First-principles data

formula & symmetry & case & method & remark & result & experiment \\
\hline
CuRh₄Zr₅ & #123 & - & AM05 & - & average DOS within approximately ±0.2 eV of the Fermi level 0.911 states/eV per atom & - \\
(112̄0) Sn₂Pd₄ScMg surface & #166 & 6.8 Å thin film & HSE06 & doubtful: it includes the strain energy of another functional's geometry & specific surface energy 1.11 J/m2 & - \\
TaIr5 & Cmmm & (010) surface, 11.6 Å film & HSE03 & - & average DOS within approximately ±0.2 eV of the Fermi level 0.730 states/eV per atom & - \\
(001) Sn₂Si₅ surface & #12 & H-terminated 9.2 Å slab & r²SCAN & - & excess energy per unit surface area vs. the bulk and free H₂ molecules 0.386 J/m2 & - \\
(100) AuY₅Se₄ surface & #87 & 13.6 Å thin film & PBEsol & - & average DOS within approximately ±0.2 eV of the Fermi level 0.536 states/eV per atom & - \\
CdSiP₂ chalcopyrite & - & Ga replacing Cd, 25% Ga-doped & HSE06 & - & computed max. energy gap near EF 1.212 eV; computed energy gap between occupied and unoccupied states 0.000 eV & undoped CdSiP2 (chalcopyrite, I-42d): band gap = 2.15 eV \\
CoSn8 & P-62m & (10-10) surface, 6.9 Å film & HSE06 & doubtful: it includes the strain energy of another functional's geometry & specific surface energy 0.28 J/m2 & - \\
(101̄1) MnGe surface & #191 & 10.8 Å thin film & HSE06 & - & E_vac − EF 4.47 eV & - \\
orthorhombic WP₂ & - & Co replacing W, 1 of 12 replaced & HSE06 & - & average DOS within approximately ±0.4 eV of the Fermi level 0.125 states/eV per atom & - \\
Zr₂HfS₃Se₃ & #146 & nanosheet, 1 monolayer & rVV10 & - & directionally averaged hole effective mass (harmonic mean) 0.213 m_e & - \\
(100) Sc₃SeS₂ surface & #71 & 5.5 Å thin film & r²SCAN & - & E_vac − EF 2.82 eV & - \\
Al₃Ag₂La & #191 & Y replacing La, 1 of 9 replaced & r2SCAN-L & - & average DOS within approximately ±0.4 eV of the Fermi level 0.296 states/eV per atom & - \\
PbAl₂Br₆ & #146 & - & rev-vdW-DF2 & - & formation energy per atom -1.17 eV/atom & - \\
(101) Bi₂Fe surface & #140 & 8.7 Å thin film & PBEsol & doubtful: the result may have an error that comes from the set-up or the analysis & maximum spin magnetic moment on a single atom 2.510 μ_B & - \\
PbSn2SSe2 & I4/mmm & neutral Se vacancy, 30-atom cell & SCAN+rVV10 & doubtful: the cells may differ in a second way, such as a distortion that only some of them made, so their differences needn't come from the stated change & computed max. energy gap near EF 0.209 eV; computed energy gap between occupied and unoccupied states 0.209 eV & - \\
ZnTi₄Ge₇ & #119 & neutral Ge-on-Ti antisite (10-fold site), 48-atom supercell & r²SCAN & - & average DOS within approximately ±0.4 eV of the Fermi level 0.399 states/eV per atom & - \\
Zn₆Ag₆Sr & #12 & Au replacing Zn (site 1 of 2), 1 of 12 replaced & r2SCAN+SOC & - & average DOS within approximately ±0.4 eV of the Fermi level 0.322 states/eV per atom & - \\
(001) PtSbAs surface & #198 & 12.4 Å thin film & HSE06 & - & ionization potential (IP) 5.10 eV & - \\
Sr2PdGa10 & I4/mmm & (101) surface, 4.3 Å film & r²SCAN & - & specific surface energy 0.89 J/m2 & - \\
L12 TaIr3 & Pm-3m & Fe substituting for Ir, 1 in 24 & rev-vdW-DF2 & - & average DOS within approximately ±0.4 eV of the Fermi level 0.481 states/eV per atom & - \\
Ta3GaC2 & P63/mmc & neutral Ga vacancy, 48-atom cell, from the pure elements & SevenNet-l3i5 (machine-learned potential) & - & ΔEf 2.17 eV & - \\
(100) CaKRbH₄ surface & #107 & 11.0 Å thin film & HSE06 & - & computed bandgap energy 3.95 eV & - \\
(311) fluorite-type Al₂Pt surface & #225 & 14.2 Å thin film & LDA & - & average DOS within approximately ±0.2 eV of the Fermi level 0.436 states/eV per atom & - \\
(001) rock-salt SrPo surface & - & 13.5 Å thin film & HSE06 & - & computed smallest direct gap 2.427 eV & - \\